Computed values

DFT (r2SCAN) predicts that Co₄LaCaGe₄ [P4/mmm] has a calculated band gap Eg of 0.0 eV.
DFT-PBEsol gives a (010)-oriented surface of Co₃PdSiGe₃ [Cm] (5.4 Å slab) a calculated band gap Eg of 0.0 eV.
DD-RSH-CAM predicts that CdHgSiSe4 [I-4] has a calculated band gap Eg of 2.2 eV.
hybrid DFT (HSE06) predicts that Sn₂PbK₂Se₄ [C2/m] has a calculated band gap Eg of 1.1 eV.
HISS predicts that CdBaOPo [P6₃mc] has a calculated band gap Eg of 1.8 eV.
hybrid DFT (HSE06) gives a (112̄0)-oriented surface of AgPt₂B [R3m] (7.6 Å slab) a calculated band gap Eg of 0.0 eV.
hybrid DFT (HSE06) gives PtTa₅ [C2/m] a calculated band gap Eg of 0.0 eV.
hybrid DFT (HSE06) gives NiCo₂Fe₂ [I4mm] a calculated band gap Eg of 0.0 eV.
MS1 predicts that Hf2PtS3Se3 [Cm] has a calculated band gap Eg of 1.0 eV.
DFT (LDA) predicts that the (010) surface of Sr5Si4 [C2/m] (4.8 Å film) has a calculated band gap Eg of 0.0 eV.
DFT-PBEsol gives a (101)-oriented surface of ordered Li₂S₀.₅Se₀.₅ [P4/mmm] (6.7 Å slab) a calculated band gap Eg of 3.3 eV.
HISS gives the (11-20) surface of Mg2YPd4Al [R-3m] (6.8 Å film) a calculated band gap Eg of 0.0 eV.
In experiments on MgTe (F-43m), the band gap is 3.6 eV. WC predicts that NiAs-type magnesium telluride has a calculated band gap Eg of 0.9 eV.
HSE12s gives a (010)-oriented surface of Ga₂Sr₂BaSi₂ [Immm] (12.1 Å slab) a calculated band gap Eg of 0.0 eV.
HISS predicts that a (112̄0)-oriented surface of ordered Hg₀.₇₅Zn₀.₂₅Te [R3m] (11.3 Å slab) has a calculated band gap Eg of 1.5 eV.
HISS predicts that Tl2HgSe2 [Pbam] has a calculated band gap Eg of 1.2 eV.
PBEsol+DMFT predicts that the (100) surface of CaNiCN [P4/nmm] (6.8 Å film) has a calculated band gap Eg of 0.0 eV.
hybrid DFT (HSE06) gives Sn₂Ag₃Ni₃ [R3̄m] a calculated band gap Eg of 0.0 eV.
r2SCAN+SOC predicts that Zn₆AgPt₅ [Cmmm] has a calculated band gap Eg of 0.0 eV.
HISS+SOC gives a (010)-oriented surface of Zn₂Pb₃S₂Te₃ [Cm] (6.1 Å slab) a calculated band gap Eg of 0.7 eV.
hybrid DFT (HSE06) predicts that a (101̄1)-oriented surface of Sn₄Ti₆Hf [R3̄m] (9.5 Å slab) has a calculated band gap Eg of 0.0 eV.
DFT (LDA) predicts that Al₂CuTi₆ [P6̄2m] has a calculated band gap Eg of 0.0 eV.
hybrid DFT (HSE06) gives the (100) surface of LaBiO2Te [I4mm] (4.0 Å film) a calculated band gap Eg of 2.3 eV.
optB88-vdW predicts that CuRbCs₄Sb₂ [R3̄m] has a calculated band gap Eg of 0.7 eV.